Simulation summary

formula & symmetry & system & functional & V/N [Å^3/atom] & observed \\
\hline
In$_{5}$GaN$_{6}$ (indium gallium nitride) & P3m1, no. 156 & - & r2SCAN & 14.9 & - \\
α-NiS & P63/mmc & +2% uniaxial strain along [1-100] & r2SCAN & 13.2 & unstrained NiS (P63/mmc): volume 13.60 Å³/atom (diffraction) \\
ZrSiO$_{4}$ & P2$_{1}$/m, no. 11 & - & SevenNet-l3i5 (machine-learned potential) & 11.1 & ZrSiO4 (I41/amd): volume 10.90 Å³/atom (diffraction) \\
β-Cu$_{2}$HgI$_{4}$ & - & biaxial ε$_{∥}$ = +2.4%, (100) plane & GFN1-xTB (tight binding) & 34.3 & unstrained Cu2HgI4 (I-42m): volume 32.45 Å³/atom (diffraction) \\